{"compound": "Cu2MoRh", "space_group": "P4/mmm", "system": "constrained to the TiRhCu2 lattice", "method": "HISS", "calculated band gap [eV]": 0.00}
{"compound": "B2 RhTi", "method": "HSE06", "formation energy [eV per atom]": -0.86, "experiment": "RhTi (phase not stated): formation enthalpy = -143 kJ/mol, or -0.741 eV/atom (calorimetry at 1400 K, high-temperature mixing calorimetry)"}
{"compound": "PtV5", "space_group": "Cmmm", "method": "PBEsol", "bulk modulus [GPa]": 224}
{"compound": "Au2Ga2LaSr", "space_group": "P-3m1", "method": "MACE-MPA-0 (machine-learned potential)", "shear modulus (Hill average) [GPa]": 25.30, "Young's modulus (Hill average) [GPa]": 64.73, "elastic constant C11 [GPa]": 106.0, "elastic constant C12 [GPa]": 41.81, "elastic constant C13 [GPa]": 33.81, "elastic constant C33 [GPa]": 48.51}
{"compound": "Br2Mg", "space_group": "I-42d", "system": "constrained to the MgCl2 lattice", "method": "PBEsol+D3(BJ)", "calculated smallest direct gap [eV]": 4.054, "experiment": "unstrained Br2Mg (P-3m1): band gap = 8.2 eV"}
{"compound": "N4Nb3Ru", "space_group": "P-3m1", "method": "PBEsol", "density of states within about 0.2 eV of the Fermi level [states/eV per atom]": 0.540, "shear modulus (Hill average) [GPa]": 165.6, "Young's modulus (Hill average) [GPa]": 426.4, "elastic constant C11 [GPa]": 487.3, "elastic constant C12 [GPa]": 261.6, "elastic constant C13 [GPa]": 195.6}
{"compound": "SSnTe7Zr3", "space_group": "P3m1", "method": "rVV10", "elastic constant C33 [GPa]": 34.70, "elastic constant C44 [GPa]": 7.97, "Poisson's ratio (Hill average)": 0.293}
{"compound": "Ag5Sr", "space_group": "P6/mmm", "system": "under biaxial strain of +3% in the (11-20) plane, other dimensions fixed", "method": "r2SCAN", "mean distance to the nearest neighbour [Å]": 2.951, "shortest distance from Ag to its first shell of neighbours [Å]": 2.844, "longest distance from Ag to its first shell of neighbours [Å]": 2.933}
{"compound": "BaSiZn", "space_group": "P6_3/mmc", "method": "PBEsol", "lattice constant a [Å]": 4.302, "lattice constant c [Å]": 9.676, "density [g/cm³]": 4.943, "mean distance to the nearest neighbour [Å]": 2.811, "experiment": "a = 4.387, c = 9.683 Å (diffraction)"}
{"compound": "La2CoIrGe2", "space_group": "P-4m2", "method": "BEEF-vdW", "remark": "doubtful: it includes the strain energy of another functional's geometry", "energy of mixing from LaCoGe and LaIrGe in the P4/nmm structure [meV/atom]": 8.724}
{"compound": "HfLiSc2", "space_group": "P4/mmm", "method": "MACE-MPA-0 (machine-learned potential)", "formation energy [eV per atom]": 0.06}
{"compound": "ordered Na0.5Li0.5InTe2", "space_group": "I-4", "method": "HSE06", "calculated smallest direct gap [eV]": 2.190}
{"compound": "O5Sr2W", "space_group": "C2/c", "method": "MACE-MPA-0 (machine-learned potential)", "volume [Å³ per atom]": 15.3}
{"compound": "AlPS2Se2", "space_group": "P1", "method": "PET-OMAD-S (machine-learned potential)", "shear modulus (Hill average) [GPa]": 13.88, "Young's modulus (Hill average) [GPa]": 34.48, "Poisson's ratio (Hill average)": 0.242, "longitudinal speed of sound in a polycrystal [km/s]": 3.537, "transverse speed of sound in a polycrystal [km/s]": 2.065, "elastic Debye temperature [K]": 237.0}
{"compound": "4H-CSi", "system": "under biaxial strain of -1% in the (10-10) plane", "method": "r2SCAN", "energy relative to the unstrained cell [meV/atom]": 3.855, "mean in-plane stress, positive in tension [GPa]": -5.982}
{"compound": "ordered Mg0.25Cd0.75S0.5Se0.5", "space_group": "R3m", "method": "PBEsol", "remark": "doubtful", "static dielectric constant": 9.5}
{"compound": "AuGeSr2", "space_group": "Amm2", "method": "PET-OMAD-S (machine-learned potential)", "volume [Å³ per atom]": 28.8}
{"compound": "Br2HLu", "space_group": "P6_3/mmc", "method": "LDA", "calculated band gap [eV]": 3.22}
{"compound": "B2GaP2Sb", "space_group": "P3m1", "method": "r2SCAN", "hole mass (harmonic mean over directions) [m_e]": 0.229}
{"compound": "BiCd4", "space_group": "P-3m1", "system": "constrained to the In4Bi lattice", "method": "optB86b-vdW", "density of states within about 0.2 eV of the Fermi level [states/eV per atom]": 0.459}
{"compound": "PtSb2", "space_group": "Fm-3m", "method": "rev-vdW-DF2", "density of states within about 0.2 eV of the Fermi level [states/eV per atom]": 0.360}
{"compound": "Cs2MgPbTe4", "space_group": "I-42m", "method": "r2SCAN", "remark": "doubtful", "static dielectric constant": 9.7}
{"compound": "Nb2Sb3Si", "space_group": "P-4m2", "method": "PBEsol", "phonon-limited resistivity at 300 K [μΩ cm]": 52.7}
{"compound": "InO2Ta", "space_group": "R-3m", "method": "MACE-MPA-0 (machine-learned potential)", "remark": "without LO-TO splitting", "highest zone-center phonon [cm⁻¹]": 433}